DFT results

Calculations on a neutral missing U atom (site 1 of 2) in SrCaU2O8 [P2/m, No. 10] (simulation box of 24 atoms) with PBEsol yield a net spin moment of the cell of 2.001 μB and a largest spin moment on one atom of 0.705 μB. With r2SCAN, we obtain for Y3AgCu2 (110) [P4/mmm, No. 123] (7.4-Å-thick slab) a surface energy of 1.2 J/m2. With HSE06, we obtain for ZrPdSi (10-10) [P-62m, No. 189] (11.4-Å-thick slab) a density of states within about 0.2 eV of the Fermi level of 0.394 states/eV per atom. Calculations on L12 DyAl3 with r2SCAN+SOC yield a theoretical band gap of 0.0 eV. With HSE06, we obtain for Mo2N3 (010) [Cm, No. 8] (12.8-Å-thick slab) an ionization potential of 4.2 eV. With r2SCAN-L, we obtain for a substitutional Cl impurity at the N site in BaPdN [P4_2/mmc, No. 131] (1 of 8 replaced) (remark: doubtful: it includes the strain energy of another functional's geometry) a substitution energy of -1.0 eV. With PBEsol, we obtain for TiNiAl6 [C2/m, No. 12] a formation energy of -0.3 eV/atom. Calculations on W2NiCuAl4 [Pmmm, No. 47] with r2SCAN yield a volume of 14 Å³/atom. With PBEsol, we obtain for a neutral La vacancy in LaRhPd2Al4 [R-3m] (32-atom cell) a density of states within about 0.4 eV of the Fermi level of 0.456 states/eV per atom. With r2SCAN, we obtain for RuCo4Al5 [P4/mmm, No. 123] a volume of 12 Å³/atom. Calculations on a neutral Ti self-interstitial in TiPt5P [P4/mmm, No. 123] (simulation box of 28 atoms) with r2SCAN yield a density of states within about 0.4 eV of the Fermi level of 0.798 states/eV per atom. Calculations on a substitutional Pd impurity at the Au site in Mg2Y3Au2AgIn [Cm, No. 8] (1 of 6 replaced) with PET-OMAD-S (machine-learned potential) yield a substitution energy of 0.1 eV. Calculations on Sn3GeSSe7 [P3m1, No. 156] with r2SCAN yield a theoretical widest gap near the Fermi level of 0.455 eV and a theoretical gap between filled and empty levels of 0.455 eV. Calculations on RuAgCu2 (11-20) [P3m1, No. 156] (6.6-Å-thick slab) with PBEsol yield a surface energy of 1.7 J/m2. Calculations on monoclinic LaTaO4 [P21/c] with PBEsol yield a lattice constant a of 7.630 Å, a lattice constant b of 5.536 Å, a lattice constant c of 7.796 Å, a density of 7.888 g/cm³, a mean distance to the nearest neighbour of 2.031 Å and a β of the conventional cell of 101.1 °. Experimentally, it has a = 7.63, b = 5.579, c = 7.822 Å (monoclinic P21/c, ceramic, 303 K, powder diffraction, on the paper's own axes). Calculations on a substitutional Cr impurity at the vanadium site (site 3 of 3) in Ba2V3O9 [P2_1, No. 4] (1 of 6 replaced) with SOGGA yield a net spin moment of the cell of 3.001 μB and a largest spin moment on one atom of 2.571 μB. With HSE12s, we obtain for Ti2Ta3Si4 [P21/c] a volume of 15 Å³/atom. Calculations on MnOF2 (010) [P2_1/c, No. 14] (7.4-Å-thick slab) with HSE06 yield a theoretical band gap of 1.5 eV. With PBEsol, we obtain for MoFe4 [I4/m] a lowest optical phonon at the zone centre (negative if imaginary) of 189.0 cm⁻¹. With HSE06, we obtain for a neutral Si antisite on the Sn site (site 1 of 7) in Sn7SiGe8 [P1, No. 1] (vs. pure elements, 32 atoms/cell) (remark: doubtful: it includes the strain energy of another functional's geometry) a formation energy of 0.4 eV. Calculations on a neutral Mg antisite on the Ge site in MgGeP2O8 [C2/m, No. 12] (simulation box of 48 atoms) with r2SCAN+D3(BJ) yield a net spin moment of the cell of 2 μB and a largest spin moment on one atom of 0.339 μB. Calculations on a substitutional Al impurity at the Ge site (site 5 of 5) in Sn3Ge5SeTe7 [P1, No. 1] (1 of 10 replaced) with r2SCAN yield a substitution energy of -0.2 eV. With HSE03, we obtain for Y3Sc2Sb3 [P6_3/mcm, No. 193] a bulk modulus of 73 GPa. Calculations on a neutral missing O atom (site 4 of 4) in MgMn2P2O8F2 [P-1, No. 2] (simulation box of 30 atoms) with r2SCAN+rVV10 yield a net spin moment of the cell of 0.000 μB and a largest spin moment on one atom of 3.558 μB. Calculations on Cu3Au-type Pt3Sn (311) (6.0-Å-thick slab) with r2SCAN yield a work function of 5.0 eV. With PBEsol, we obtain for a substitutional Cu impurity at the Ag site in chalcopyrite AgGaS2 (1 of 8 replaced) a theoretical widest gap near the Fermi level of 0.873 eV and a theoretical gap between filled and empty levels of 0.873 eV. As measured, undoped AgGaS2 (I-42d) has a band gap of 2.75 eV (298 K). Calculations on Cs2LiAgBr4 [P4mm] with PBEsol yield an electron effective mass of 0.31 m_e. Calculations on Ba4In4AsP3 [Pm] with rMS-RPBEl yield a density of states within about 0.4 eV of the Fermi level of 0.186 states/eV per atom. Calculations on a substitutional As impurity at the Si site in Co3Si [P6_3/mmc, No. 194] (1 of 6 replaced) with optB88-vdW (remark: doubtful: it includes the strain energy of another functional's geometry) yield a substitution energy of 1.1 eV. Calculations on Mg4YAg (001) [Pmma, No. 51] (15.3-Å-thick slab) with PBEsol yield a density of states within about 0.2 eV of the Fermi level of 0.638 states/eV per atom. Calculations on a film with its surfaces parallel to the (100) planes of Co3PtNi2 (thickness ≈ 11 Å, indices referred to the ordered cell, Fe substituted for the outermost Ni) with PBEsol+DMFT yield a largest lasting moment of a d shell in the paramagnet of 2.696 μB and a largest instantaneous moment of a d shell of 2.880 μB. Calculations on a 2D sheet of VSn3SSe7 [Pm, No. 6] (number of layers: 1) with r2SCAN+D3(BJ) yield an ionization potential of 5.9 eV.